With DFT-r2SCAN, we obtain for PdCo(10-10) (space group P-3m1) (9.1 Å slab) a total magnetic moment per atom of 1.14 μ_B/atom.
Calculations on Mg substituting for Si (next to 2 Ge and 2 Si) in GeSi5 (space group Imm2) (1 in 25) with r²SCAN0 yield a computed maximum bandgap in the neighbourhood of the Fermi energy of 0.848 eV, a computed occupied-unoccupied gap of 0.000 eV, a net μ_spin per cell of 0.000 μ_B and a highest spin moment of any atom of 0.000 μ_B.
Calculations on an Ir-for-Ru substitution (IrRu) in marcasite-type RuAs2 (on 1 of 8 sublattice sites) with DFT-PBEsol yield a ΔE_sub of 0.13 eV.
With DFT-PBEsol, we obtain for MoTa (space group Cmmm) an a-axis length of 3.200 Å, a lattice parameter b of 4.604 Å, a unit-cell edge length c of 4.441 Å, a ρ_calc of 14.05 g/cm3, a ⟨d_NN⟩ of 2.737 Å and a min. internuclear distance of 2.737 Å.
With r²SCAN+D3(BJ), we obtain for a two-dimensional structure of 1T-HfS2 (space group P-3m1) (layer count 2) a computed energy gap of 1.59 eV. In the lab, bulk HfS2 (1T octahedral layered, P-3m1) shows a band gap of 1.96 eV.
Calculations on a two-dimensional structure of NbSeTe (space group P6_3mc) (layer count 4) with DFT (LDA) (remark: doubtful) yield an electron work function of 5.31 eV.
With DFT (LDA), we obtain for a Co-for-Mn substitution (CoMn) in Cu2Sb-type AlMnGe (space group P4/nmm) (Co doping level: 25%) an electronic density of states near the Fermi level (within about 0.4 eV) of 0.581 states/eV per atom, a near-E_F spin polarization of -30.86 %, a net μ_spin per cell of 4.031 μ_B and a highest spin moment of any atom of 1.440 μ_B.
With PBE+D3(BJ), we obtain for a two-dimensional structure of BiSbS3 (space group C2/m) (layer count 2) a ⟨d_NN⟩ of 2.557 Å, a thickness between the outermost atoms of 15.35 Å and an average spacing between adjacent layers of 8.871 Å.